Simulation summary

Compound  Space group  Functional  Calculated energy gap [eV]  measured
CaPbTi2O6  #146  HSE06 with spin-orbit coupling  3.38  -
cobalt phosphosulfide  #31  HSE  1.23  CoPS (pyrite-type derivative, tetragonal): band gap 0.4 eV (298 K)
KYGeS4  #4  r²SCAN  2.88  band gap 3.15 eV
CaTa2O6  P-31m  DD-r2SCANH with spin-orbit coupling  6.95  CaTa2O6 (phase not stated): band gap 4.0 eV